Calculated properties

## A15 Zr₃Au
vdW-DF3-opt2 results
a: 5.477 Å
experiment: a = 5.486 Å (diffraction)

## α-InCl
PBE+D3 results
a: 12.241 Å
experiment: a = 12.373 Å (β (yellow, cubic))

## kieserite-type FeSO₄·H₂O
optB86b-vdW results
a: 6.973 Å
cell length b: 7.661 Å
cell length c: 7.575 Å
lattice angle β: 116.25 deg
experiment: a = 7.086, b = 7.554, c = 7.78 Å (monoclinic kieserite type (alpha), single crystal, 293 K, C2/c setting, single-crystal XRD, on the paper's own axes)

## wurtzite-derived ZnSiN₂
HSE06 results
a: 5.237 Å
cell length b: 6.262 Å
experiment: a = 5.246, b = 6.28, c = 5.022 Å (powder XRD, on the paper's own axes)

## tetragonal URu₂Si₂ (space group I4/mmm)
HSE06+D3 results
a: 4.104 Å
cell length c: 9.369 Å
experiment: a = 4.12, c = 9.5 Å (tetragonal)

## scheelite-type CaWO₄
optB88-vdW results
a: 5.255 Å
cell length c: 11.378 Å
experiment: a = 5.25, c = 11.4 Å (scheelite)

## monoclinic Ba₃Sr₂Ti₅O₁₅ (space group C2/m)
vdW-DF2 results
a: 17.168 Å
cell length b: 5.730 Å
cell length c: 7.017 Å
lattice angle β: 105.79 deg

## ulexite (NaCaB₅O₆(OH)₆·5H₂O)
HSEsol results
a: 6.549 Å
cell length b: 8.650 Å
cell length c: 12.648 Å
α: 104.95 deg
lattice angle β: 90.53 deg
γ: 108.64 deg

## CsCl-type RhAl
revTPSS results
a: 2.975 Å
experiment: a = 2.986 Å (CsCl type)

## rhombohedral Ca₂N (space group R3̄m)
HSE06+D3 results
a: 3.542 Å
cell length c: 18.692 Å
experiment: a = 3.627, c = 18.972 Å (298 K, diffraction)

## Th3P4-type Nd₃Te₄
revTPSS results
a: 9.461 Å
experiment: a = 9.43 Å (diffraction)

## hexagonal Ti₃SiC₂ (space group P6₃/mmc)
vdW-DF-cx results
a: 3.052 Å
cell length c: 17.611 Å
experiment: a = 3.066 Å (powder, X-ray diffraction)

## orthorhombic SrZrO₃ (space group Pnma)
MS2 results
a: 5.836 Å
cell length b: 8.201 Å
cell length c: 5.785 Å
experiment: a = 4.101 Å (perovskite, on the paper's own axes)

## hP12-WB₂ (space group P6₃/mmc)
vdW-DF2 results
a: 3.042 Å
cell length c: 14.388 Å
experiment: a = 2.984, c = 13.886 Å (polycrystal, powder XRD)

## rhombohedral Ce₁₅B₈N₂₅ (space group R3̄c)
HSE06+D3 results
a: 14.042 Å
cell length c: 20.753 Å
experiment: a = 14.5, c = 21.155 Å (diffraction)

## trigonal LiSrAlF₆ (space group P3̄1c)
PBE results
a: 5.158 Å
cell length c: 10.353 Å
experiment: a = 5.084, c = 10.21 Å (LiCaAlF6 type)

## brownmillerite Ca₂Fe₂O₅
HSEsol results
a: 5.388 Å
cell length b: 14.546 Å
cell length c: 5.539 Å
experiment: a = 5.425, b = 14.784, c = 5.593 Å (300 K, diffraction, on the paper's own axes)

## monoclinic Sb₂O₅ (space group C2/c)
vdW-DF3-opt2 results
a: 12.784 Å
cell length b: 4.846 Å
cell length c: 5.479 Å
lattice angle β: 103.75 deg
experiment: a = 12.65, b = 4.78, c = 5.42 Å (powder, X-ray diffraction, on the paper's own axes)

## orthorhombic PbCuAsS₃ (space group Pmn2₁)
SCAN results
a: 7.599 Å
cell length b: 8.131 Å
cell length c: 8.919 Å
experiment: a = 7.634 Å (X-ray back-reflection, on the paper's own axes)

## cubic perovskite CsSnCl₃
revPBE+D3 results
a: 5.597 Å
experiment: a = 5.589 Å (powder XRD)

## CdSiP₂ chalcopyrite
PBE+D3 results
a: 5.663 Å
cell length c: 10.425 Å
experiment: a = 5.678, c = 10.431 Å (chalcopyrite, 298 K)

## dolerophanite (Cu₂O(SO₄))
vdW-DF3-opt2 results
a: 9.333 Å
cell length b: 6.349 Å
cell length c: 7.654 Å
lattice angle β: 122.18 deg
experiment: a = 9.355, b = 6.312, c = 7.628 Å (monoclinic dolerophanite, C2/m setting, x-ray diffraction, on the paper's own axes)

## tetragonal Mn₃Ta₂O₈ (space group I4₁/a)
AM05 results
a: 11.196 Å
cell length c: 9.762 Å
experiment: a = 11.273 Å (tetragonal anion-deficient fluorite-related, 300 K, powder neutron diffraction)

## Cs2TlAgBr6 (space group Fm-3m)
r²SCAN results
a: 11.155 Å
experiment: a = 11.08 Å

## chalcopyrite CuInSe₂
vdW-DF2 results
a: 6.056 Å
cell length c: 12.202 Å
experiment: a = 5.785, c = 11.57 Å (chalcopyrite, 298 K)

## wurtzite-derived Zn₂PN₃
SCAN results
a: 9.305 Å
cell length b: 5.437 Å
cell length c: 4.928 Å
experiment: a = 9.418, b = 5.44, c = 4.948 Å (powder X-ray diffraction, on the paper's own axes)

## half-Heusler HoNiSb
PBEsol results
a: 6.235 Å
experiment: a = 6.262 Å (MgAgAs type (half-Heusler))

## orthorhombic KGaSnSe₄ (space group I222)
RPBE results
a: 6.616 Å
cell length b: 9.060 Å
cell length c: 8.972 Å

## monoclinic B₄C (space group Cm)
PBE results
a: 8.775 Å
cell length b: 5.604 Å
cell length c: 5.055 Å
lattice angle β: 118.82 deg

## antiferroelectric orthorhombic NaNbO₃ (space group Pbcm)
PBEsol results
a: 5.500 Å
cell length b: 5.566 Å
cell length c: 15.488 Å
experiment: a = 5.503, b = 5.568, c = 15.516 Å (diffraction, on the paper's own axes)

## trigonal CaI₂ (space group P3̄m1)
PBE+D3 results
a: 4.434 Å
cell length c: 6.924 Å
experiment: a = 4.48, c = 6.96 Å (diffraction)

## AlB2-type YB₂ (space group P6/mmm)
r²SCAN results
a: 3.299 Å
cell length c: 3.866 Å
experiment: a = 3.3 Å (AlB2 type)